| compound | space group | case | experiment | method | remark | result |
|---|---|---|---|---|---|---|
| AlH3 | R-3c | - | - | DFT (PBEsol) | doubtful | Poisson's ratio (Hill) 0.060 |
| ordered Ge0.5Si0.5C | P-4m2, tetragonal | -1% equibiaxial strain in (100) | - | GFN1-xTB (tight binding) | - | strain-induced change in total energy 3.117 meV per atom; average of the two in-plane principal stresses (tension taken as positive) -4.305 GPa |
| MoSTe | F-43m | - | - | DFT (PBEsol) | - | bulk modulus 62 GPa |
| antifluorite dipotassium selenide | Fm-3m, cubic | - | - | GW (G0W0@PBE) | - | theoretical direct band gap 3.927 eV |
| W3Nb2 | R-3m | on the lattice of W3Mo2 | - | optB86b-vdW | - | N(E) within ~0.2 eV of EF 0.453 states/eV per atom |
| rocksalt barium monosulfide | Fm-3m, cubic | P = 6 GPa | BaS (Fm-3m) at ambient pressure: volume = 32.58 Å³/atom (diffraction) | revTPSS | - | atomic volume 29.6 Å^3/atom |
| YScN2 | P3m1 | - | - | DFT (LDA) | - | theoretical energy gap 1.17 eV |
| antifluorite dicalcium germanide | - | - | - | PET-OMAD-S (machine-learned potential) | - | bulk modulus 33 GPa |
| L12 scandium trialuminide | - | - | - | DFT (PBE) | - | N(E) within ~0.4 eV of EF 0.339 states/eV per atom |
| Sr2ZnN2 | I4/mmm | on the lattice of Ca2ZnN2 | - | TPSS | - | directionally averaged hole effective mass (harmonic mean) 0.611 m0 |
| ordered Ta0.5Nb0.5Mo | Cmm2, orthorhombic | - | - | DFT (PBEsol) | without LO-TO splitting | maximum zone-center phonon frequency (no LO-TO splitting) 245 1/cm |
| WRu2Al | Fm-3m, cubic | - | - | DFT (LDA) | - | N(E) within ~0.2 eV of EF 1.112 states/eV per atom; mean magnitude of the group velocity on the Fermi surface 2.493 10⁵ m/s; G_VRH 60.89 GPa; Young's modulus (Voigt–Reuss–Hill average) 170.8 GPa; elastic stiffness constant C11 316.9 GPa; elastic stiffness constant C12 281.2 GPa |
| β-elemental tin | I41/amd, tetragonal | -1.6% equibiaxial strain in (001) | unstrained Sn (I41/amd): volume = 27.05 Å³/atom (diffraction) | GFN1-xTB (tight binding) | - | atomic volume 21.6 Å^3/atom |
| In2AlN3 | I-4m2, tetragonal | +3.6% strain along [001], no Poisson relaxation | - | DFT (PBEsol) | - | theoretical direct band gap 0.307 eV |
| ZrScCo4Si4 | Cmmm, orthorhombic | - | - | DFT (r2SCAN) | - | N(E) within ~0.4 eV of EF 0.480 states/eV per atom |
| zinc-blende AlAs | F-43m | - | band gap = 2.15 eV (300 K) | revPBE+D3(BJ) | - | theoretical energy gap 1.57 eV |
| CdTl2Te4 | I-4, tetragonal | - | - | DFT (PBE) | - | atomic volume 37.7 Å^3/atom |
| MgLi2O2 | P-3m1, trigonal | - | - | PBE+D3(BJ) | - | softest optical mode frequency at q = 0 (negative if unstable) 317.2 1/cm; relative permittivity εr (electronic contribution, averaged over directions) 3.030; long-wavelength refractive index n∞ averaged over polarisation directions 1.741; ne − no 0.011 |
| D022 titanium trialuminide | - | P = 9 GPa | - | DFT (PBEsol) | - | bulk resistivity × MFP, basal plane 13.57 10⁻¹⁶ Ω m²; ρ × λ parallel to the c axis 14.32 10⁻¹⁶ Ω m² |
| double perovskite barium indium tantalate | - | - | a = 8.281 Å | DFT (r2SCAN) | - | unit-cell parameter a 8.314 angstrom; ρ_calc 7.702 g cm⁻³; mean nearest-neighbor separation 2.199 angstrom |
| AlCu | R-3m, rhombohedral | - | AlCu (C2/m): Young's modulus = 155 GPa | DFT (PBEsol) | - | N(E) within ~0.2 eV of EF 0.328 states/eV per atom; mean magnitude of the group velocity on the Fermi surface 9.266 10⁵ m/s; G_VRH 45.59 GPa; Young's modulus (Voigt–Reuss–Hill average) 121.4 GPa; elastic stiffness constant C11 162.5 GPa; elastic stiffness constant C12 105.0 GPa |
| Si3GeO8 | Immm | - | - | rigid-ion Morse (force field) | - | atomic volume 8.6 Å^3/atom |
| tetragonal caesium bifluoride | - | - | - | HSE06@PBE | - | theoretical energy gap 8.75 eV |
| HgZnP | F-43m, cubic | - | - | DFT (PBEsol) | - | formation energy from the elements 0.27 eV/atom |